Simulation summary

Within r2SCANh, EuZnIn12Se7S7 (P3, trigonal) is found to have a r²SCANh bandgap Eg of 1.25 eV.
The (110) surface of ZrNi4As2 (P42/mnm) (no spin) was studied in LDA, where its surface energy σ equals 1.93 J/m^2.
the potassium gallium sulfide K13Ga19S32 (P1, triclinic) was studied in r2SCAN+rVV10, where its theoretical density equals 3.06 g/cc, its energy relative to competing phases equals 45 meV/atom and its E_coh per atom equals 3.74 eV atom⁻¹.
IrPO4 (Cmcm, orthorhombic) was studied in r2SCAN, where its volume equals 10.9 Å³/atom.
Ti4Sn15IrO39F (P1, triclinic) was studied in r2SCANh, where its computed band gap including spin-orbit coupling equals 1.51 eV, its theoretical density equals 6.68 g/cc and its energy relative to competing phases equals 47 meV/atom.
Within r2SCAN, the silver hafnium titanium selenide AgHfTi2Se6 (P-31m, trigonal) is found to have a theoretical density of 6.21 g/cc, an energy relative to competing phases of 33 meV/atom, an E_coh per atom of 4.59 eV atom⁻¹ and a N(EF) of 0.41 per eV per atom.
MgZn5O6 (P31m) was studied in HSE06, where its computed bandgap energy equals 2.92 eV.
KCuO (Ibca) was studied in HSE06, where its energy relative to competing phases equals 28 meV/atom.
The (110) surface plane of MgPo (F-43m, cubic) (atoms: as cut) was studied in r2SCAN+rVV10, where its semilocal ionization energy equals 5.00 eV and its electron affinity Eea calculated with a semilocal XC functional equals 3.27 eV.
MgRh2Ge2 (P-3m1) was studied in r2SCAN, where its formation enthalpy equals -0.46 eV atom⁻¹.
Within r2SCAN+rVV10, InGaTe2 (P21/c) is found to have a volume of 33.0 Å³/atom.
the sodium niobium oxide NaNbO3 (Fddd, orthorhombic) was studied in HSE06, where its volume equals 13.2 Å³/atom. Experimentally, NaNbO3 (Pbcm) has a volume of 11.88 Å³/atom (diffraction).